Compound	Symmetry	System	Theory	Result	experimental value
CClN	I4mm	4 GPa	HSE06+D3	unit cell dimension a 4.479 Å; c 5.451 Å; theoretical density 1.867 g/cm³; mean nearest-neighbour distance 1.301 Å; average distance from the Cl site to its first coordination shell 1.593 Å	-
In4N2PSb	Amm2	-	r2SCAN meta-GGA	unit cell dimension a 3.892 Å; lattice parameter b 7.989 Å; c 11.38 Å; theoretical density 6.007 g/cm³; mean nearest-neighbour distance 2.343 Å	-
scandium orthoaluminate	P21/m	-	HSE06 hybrid DFT	unit cell dimension a 5.155 Å; lattice parameter b 3.234 Å; c 7.428 Å; theoretical density 3.371 g/cm³; mean nearest-neighbour distance 1.846 Å; lattice angle β of the conventional cell 107.4 °	ScAlO3 (perovskite, Pnma): density 4.28 g/cm³
Co6PtNi	C2/m	uniaxial [100] strain of +1.2%	DFT (PBEsol)	unit cell dimension a 7.986 Å; lattice parameter b 3.523 Å; c 7.090 Å; theoretical density 11.32 g/cm³; mean nearest-neighbour distance 2.433 Å; shortest Ni nearest-neighbour distance 2.438 Å	-
Y2CoMnCSi2	Cm	-	r2SCAN meta-GGA	unit cell dimension a 10.58 Å; lattice parameter b 3.927 Å; c 6.751 Å; theoretical density 5.530 g/cm³; mean nearest-neighbour distance 2.147 Å; lattice angle β of the conventional cell 129.6 °	-
SrHgGeSe4	Ama2	-	r2SCAN meta-GGA	unit cell dimension a 10.95 Å; lattice parameter b 10.86 Å; c 6.722 Å; theoretical density 5.623 g/cm³; mean nearest-neighbour distance 2.512 Å; shortest Sr nearest-neighbour distance 3.193 Å	a = 10.838, b = 10.746, c = 6.638 Å (293 K, X-ray diffraction, on the paper's own axes), density 5.814 g/cm³ (orthorhombic, 153 K, calculated from the unit cell)
hexagonal Laves phase PuOs2	-	-	DFT (PBEsol)	unit cell dimension a 5.284 Å; c 8.594 Å; theoretical density 19.96 g/cm³; mean nearest-neighbour distance 2.752 Å; shortest Os nearest-neighbour distance 2.576 Å; maximum first-shell Os–neighbour separation r_max 2.709 Å	a = 5.337, c = 8.683 Å (MgZn2 type), density 19.2 g/cm³ (MgZn2 type, X-ray)
ordered Ba0.5Sr0.5Ga3Al0.5In0.5	Imm2	(010)-plane biaxial strain: +1%	r2SCAN meta-GGA	unit cell dimension a 6.524 Å; lattice parameter b 6.409 Å; c 22.16 Å; theoretical density 5.628 g/cm³; mean nearest-neighbour distance 2.813 Å; shortest In nearest-neighbour distance 2.696 Å	-
TiVS2	P-31m	-	r2SCAN meta-GGA	unit cell dimension a 5.606 Å; c 6.212 Å; theoretical density 4.800 g/cm³; mean nearest-neighbour distance 2.425 Å	-
Sc4Co2NiZn	R-3m	uniaxial [1-100] strain of +4.5%	r2SCAN meta-GGA	unit cell dimension a 4.611 Å; c 21.75 Å; theoretical density 5.415 g/cm³; mean nearest-neighbour distance 2.670 Å; shortest Ni nearest-neighbour distance 2.654 Å; maximum first-shell Ni–neighbour separation r_max 2.830 Å	-
TlInSn2Bi2	Cm	-	DFT (PBEsol)	unit cell dimension a 11.77 Å; lattice parameter b 13.55 Å; c 10.34 Å; theoretical density 9.520 g/cm³; mean nearest-neighbour distance 3.326 Å; lattice angle β of the conventional cell 124.5 °	-
SrAl2ZrO6	P4/mmm	-	DFT (PBEsol)	unit cell dimension a 3.679 Å; c 7.378 Å; theoretical density 5.467 g/cm³; mean nearest-neighbour distance 1.978 Å	-
1T-niobium(IV) sulfide	-	uniaxial [11-20] strain of -1%	r²SCAN+D3(BJ)	unit cell dimension a 3.363 Å; c 5.874 Å; theoretical density 4.560 g/cm³; mean nearest-neighbour distance 2.467 Å; shortest S nearest-neighbour distance 2.467 Å; maximum first-shell S–neighbour separation r_max 2.471 Å	NbS2 (P-3m1): a = 3.42, c = 5.938 Å (film, 293 K, synchrotron powder XRD); unstrained NbS2 (rhombohedral, R3m): density 4.4 g/cm³ (298 K)
AgZnBi	C2/m	-	r2SCAN meta-GGA	unit cell dimension a 8.116 Å; lattice parameter b 4.591 Å; c 8.139 Å; theoretical density 9.297 g/cm³; mean nearest-neighbour distance 2.755 Å; lattice angle β of the conventional cell 115.8 °	-
ordered Ti0.5Zr0.5N	C2/m	uniaxial [010] strain of -0.8%	r2SCAN meta-GGA	unit cell dimension a 13.71 Å; lattice parameter b 3.100 Å; c 6.269 Å; theoretical density 6.419 g/cm³; mean nearest-neighbour distance 2.166 Å; shortest Zr nearest-neighbour distance 2.222 Å	-
Ba3Fe3Si2TaO14	P321	FM configuration	DFT (PBEsol)	unit cell dimension a 8.548 Å; c 5.208 Å; theoretical density 5.243 g/cm³; mean nearest-neighbour distance 1.870 Å	Ba3Fe3Si2TaO14 (P321): a = 8.523, c = 5.235 Å (295 K, X-ray powder diffraction)
TaNb2MoCo8	P3m1	10 GPa	DFT (PBEsol)	unit cell dimension a 4.628 Å; c 7.544 Å; theoretical density 11.09 g/cm³; mean nearest-neighbour distance 2.428 Å; shortest Mo nearest-neighbour distance 2.707 Å; maximum first-shell Mo–neighbour separation r_max 2.825 Å	-
FeCo3Ni2	Amm2	-	DFT (PBEsol)	unit cell dimension a 3.987 Å; lattice parameter b 2.455 Å; c 12.87 Å; theoretical density 9.231 g/cm³; mean nearest-neighbour distance 2.445 Å	-
XeC2O4F2	C2/m	0.5 GPa	rVV10	unit cell dimension a 6.204 Å; lattice parameter b 9.893 Å; c 4.741 Å; theoretical density 2.939 g/cm³; mean nearest-neighbour distance 1.467 Å; shortest F nearest-neighbour distance 2.057 Å	-
CB4Cl6O	R3m	-	HSE06+D3	unit cell dimension a 11.22 Å; c 7.609 Å; theoretical density 1.705 g/cm³; mean nearest-neighbour distance 1.613 Å; shortest Cl nearest-neighbour distance 1.740 Å; maximum first-shell Cl–neighbour separation r_max 1.749 Å	a = 11.15, c = 7.586 Å (292 K, diffraction)
Y4AuAsSe2	P2/m	uniaxial [010] strain of -1.6%	r2SCAN meta-GGA	unit cell dimension a 7.164 Å; lattice parameter b 3.991 Å; c 7.245 Å; theoretical density 6.629 g/cm³; mean nearest-neighbour distance 2.890 Å; shortest Au nearest-neighbour distance 2.890 Å	-
RhPdIn2	Fm-3m	-	r2SCAN meta-GGA	unit cell dimension a 6.473 Å; theoretical density 10.75 g/cm³; mean nearest-neighbour distance 2.803 Å	-
ScAgMo2O8	P-3m1	-	HSE06 hybrid DFT	unit cell dimension a 5.804 Å; c 6.572 Å; theoretical density 4.094 g/cm³; mean nearest-neighbour distance 1.846 Å	-
ordered Ge2.5Si1.5C3	Cm	(001)-plane biaxial strain: -1%	r2SCAN meta-GGA	unit cell dimension a 23.50 Å; lattice parameter b 3.215 Å; c 4.781 Å; theoretical density 4.869 g/cm³; mean nearest-neighbour distance 1.824 Å; shortest Ge nearest-neighbour distance 1.963 Å	-
RuNi3Cu2	P3m1	-	DFT (PBEsol)	unit cell dimension a 2.535 Å; c 12.24 Å; theoretical density 9.852 g/cm³; mean nearest-neighbour distance 2.477 Å	-
CaAgTeF	P4/nmm	uniaxial [001] strain of -1%	HSE06 hybrid DFT	unit cell dimension a 4.187 Å; c 9.559 Å; theoretical density 5.837 g/cm³; mean nearest-neighbour distance 2.653 Å; shortest Ca nearest-neighbour distance 2.416 Å; maximum first-shell Ca–neighbour separation r_max 2.416 Å	-
Ca2AuO2I	R-3m	(10-10)-plane biaxial strain: -0.75%	r2SCAN meta-GGA	unit cell dimension a 3.894 Å; c 29.52 Å; theoretical density 5.642 g/cm³; mean nearest-neighbour distance 2.318 Å; shortest O nearest-neighbour distance 2.013 Å; maximum first-shell O–neighbour separation r_max 2.013 Å	-
ordered YGa0.5Al0.5N2	C2/m	uniaxial [010] strain of +1%	HSE06 hybrid DFT	unit cell dimension a 10.42 Å; lattice parameter b 3.268 Å; c 5.557 Å; theoretical density 5.912 g/cm³; mean nearest-neighbour distance 2.183 Å; shortest N nearest-neighbour distance 2.106 Å	-
La6In2C	Fm-3m	at 3 GPa	r2SCAN meta-GGA	unit cell dimension a 10.10 Å; theoretical density 6.928 g/cm³; mean nearest-neighbour distance 2.741 Å; shortest C nearest-neighbour distance 2.504 Å; maximum first-shell C–neighbour separation r_max 2.504 Å; volume change -6.913 %	-
ordered Cs0.5Rb0.25K0.25CdP	C2/m	(010)-plane biaxial strain: +1%	r2SCAN meta-GGA	unit cell dimension a 23.42 Å; lattice parameter b 4.402 Å; c 7.736 Å; theoretical density 4.251 g/cm³; mean nearest-neighbour distance 2.950 Å; shortest Cd nearest-neighbour distance 2.556 Å	-
ZrCoGe	Pnma	uniaxial [010] strain of +2%	r2SCAN meta-GGA	unit cell dimension a 6.516 Å; lattice parameter b 4.002 Å; c 7.113 Å; theoretical density 7.976 g/cm³; mean nearest-neighbour distance 2.509 Å; shortest Zr nearest-neighbour distance 2.743 Å	-
CaCoF5	C2/m	(001)-plane biaxial strain: -1%	r2SCAN meta-GGA	unit cell dimension a 7.486 Å; lattice parameter b 8.134 Å; c 7.486 Å; theoretical density 3.225 g/cm³; mean nearest-neighbour distance 1.930 Å; shortest Co nearest-neighbour distance 1.832 Å	-